Calculated properties

DFT-HSE06 gives PbGa2O4 (Ama2) a calculated minimum direct energy gap of 4.80 eV. DFT-HSE06 predicts that orthorhombic BaZn<sub>2</sub>As<sub>2</sub> has a calculated minimum direct energy gap of 0.72 eV and a calculated energy gap including spin-orbit interaction of 0.65 eV. Experimentally, BaZn2As2 (tetragonal ThCr2Si2-type (beta), I4/mmm) has a band gap of 0.23 eV (ceramic, four-probe dc conductivity). DFT-HSE06 predicts that Cu<sub>2</sub>CdSnTeSe<sub>3</sub> (Cm, No. 8) has a calculated minimum direct energy gap of 0.60 eV and a calculated energy gap including spin-orbit interaction of 0.50 eV. DFT-HSE06 predicts that Be<sub>2</sub>GeSiAs<sub>4</sub> (I-4, No. 82) has a calculated minimum direct energy gap of 1.72 eV and a calculated energy gap including spin-orbit interaction of 1.15 eV. DFT-HSE06 predicts that Na<sub>2</sub>ZnSe<sub>2</sub> (Ibam, No. 72) has a calculated minimum direct energy gap of 2.95 eV. When Na2ZnSe2 (Ibam) is measured, the band gap is 2.9 eV (powder, diffuse reflectance). DFT-HSE06 predicts that cubic perovskite strontium metasilicate has a calculated minimum direct energy gap of 5.53 eV, a calculated energy gap including spin-orbit interaction of 4.84 eV, a volumetric mass density of 5.60 g/cm³ and an energy relative to competing phases of 311 meV atom⁻¹. As measured, SrSiO3 (monoclinic, C2/c) has a density of 3.65 g/cm³. DFT-HSE06 gives Ge<sub>3</sub>TeS<sub>2</sub> (P3m1, No. 156) a calculated minimum direct energy gap of 0.83 eV and a calculated energy gap including spin-orbit interaction of 0.68 eV. DFT-HSE06 predicts that HoInTe<sub>2</sub> (R-3m, No. 166) (remark: 4f levels left out) has a calculated minimum direct energy gap of 1.33 eV. DFT-HSE06 predicts that Mg<sub>2</sub>(BO<sub>3</sub>)F (Pnma, No. 62) has a calculated minimum direct energy gap of 6.57 eV. DFT-HSE06 predicts that SrAlSiH (P3m1) has a calculated minimum direct energy gap of 1.72 eV and a calculated energy gap including spin-orbit interaction of 1.13 eV. In the lab, it shows a band gap of 0.63 eV (powder, optical absorption). DFT-r2SCAN predicts that CaY<sub>2</sub>BeO<sub>5</sub> (Pna2<sub>1</sub>, No. 33) has a calculated minimum direct energy gap of 4.68 eV. DFT-HSE06 predicts that Cs<sub>3</sub>CdTe<sub>3</sub> (C2/m, No. 12) has a calculated minimum direct energy gap of 1.71 eV. DFT-HSE06 gives C40 chromium disilicide (P6<sub>2</sub>22, No. 180) a calculated minimum direct energy gap of 1.62 eV. Experiment gives CrSi2 (P6222) a smallest direct gap of 0.67 eV (optical absorption). DFT-HSE06 predicts that RbAgO (I4/mmm) has a calculated minimum direct energy gap of 2.79 eV, a calculated energy gap including spin-orbit interaction of 2.76 eV, a volumetric mass density of 4.63 g/cm³ and an energy relative to competing phases of -91 meV atom⁻¹. DFT-HSE06 gives Bi<sub>2</sub>InNbO<sub>7</sub> (Imma, No. 74) a calculated minimum direct energy gap of 3.10 eV. As measured, Bi2InNbO7 (Fd-3m) has an optical gap of 2.7 eV (powder, diffuse reflectance). DFT-HSE06 gives BaAl<sub>2</sub>Te<sub>4</sub> (P4/nbm, No. 125) a calculated minimum direct energy gap of 2.33 eV and a calculated energy gap including spin-orbit interaction of 2.06 eV. DFT-HSE06 predicts that MgCd3Se4 (P-43m) has a calculated minimum direct energy gap of 1.98 eV, a calculated energy gap including spin-orbit interaction of 1.85 eV, a volumetric mass density of 4.98 g/cm³ and an energy relative to competing phases of 3 meV atom⁻¹. DFT-r2SCAN predicts that CuAu-ordered CuAlSe2 (P-4m2) has a calculated minimum direct energy gap of 1.19 eV. Experiment gives CuAlSe2 (I-42d) a band gap of 2.67 eV (direct). DFT-HSE06 predicts that osarsite (OsAsS) has a calculated minimum direct energy gap of 2.17 eV. DFT-HSE06 gives Sr<sub>5</sub>Sn<sub>2</sub>As<sub>6</sub> (Pbam, No. 55) a calculated minimum direct energy gap of 0.70 eV and a calculated energy gap including spin-orbit interaction of 0.64 eV. DFT-HSE06 gives zirconium silicate (ZrSiO<sub>4</sub>) (I4<sub>1</sub>/amd, No. 141) a calculated minimum direct energy gap of 6.73 eV. r2SCAN+U gives TiV<sub>3</sub>O<sub>9</sub> (P2<sub>1</sub>/c, No. 14) a calculated minimum direct energy gap of 1.48 eV. DFT-HSE06 predicts that silver indium telluride (AgInTe<sub>2</sub>) (I-42d, No. 122) has a calculated minimum direct energy gap of 0.95 eV and a calculated energy gap including spin-orbit interaction of 0.72 eV. When it is measured, the smallest direct gap is 1.12 eV (300 K, absorption) and the band gap is 0.95 eV (300 K, thermal gap). DFT-HSE06 gives davemaoite (calcium metasilicate) (Pm-3m, No. 221) a calculated minimum direct energy gap of 6.93 eV. DFT-HSE06 gives Cu<sub>2</sub>MgGeTe<sub>4</sub> (I-42m, No. 121) a calculated minimum direct energy gap of 0.91 eV and a calculated energy gap including spin-orbit interaction of 0.65 eV. DFT-HSE06 gives BaAuO<sub>2</sub> (C2/m, No. 12) a calculated minimum direct energy gap of 2.99 eV. DFT-HSE06 gives CsGeTaS<sub>5</sub> (P-1, No. 2) a calculated minimum direct energy gap of 1.71 eV and a calculated energy gap including spin-orbit interaction of 1.70 eV. Measurements on CsGeTaS5 (triclinic) find a band gap of 1.99 eV. DFT-HSE06 gives BaCoO<sub>2</sub> (P3<sub>1</sub>21, No. 152) a calculated minimum direct energy gap of 2.61 eV. DFT-r2SCAN gives Mg2GeO4 (Imma) a calculated minimum direct energy gap of 3.96 eV. When Mg2GeO4 (spinel, Fd-3m) is measured, the optical gap is 5.1 eV (film, spectroscopic ellipsometry). DFT-HSE06 predicts that ZnSiAsP (Cc, No. 9) has a calculated minimum direct energy gap of 1.83 eV, a calculated energy gap including spin-orbit interaction of 1.80 eV, a volumetric mass density of 4.07 g/cm³ and an energy relative to competing phases of 4 meV atom⁻¹. DFT-HSE06 predicts that BaSn(AsO<sub>4</sub>)<sub>2</sub> (C2/m, No. 12) has a calculated minimum direct energy gap of 4.94 eV. DFT-HSE06 predicts that Cs<sub>2</sub>TiW<sub>3</sub>O<sub>12</sub> (R-3m, No. 166) has a calculated minimum direct energy gap of 3.97 eV.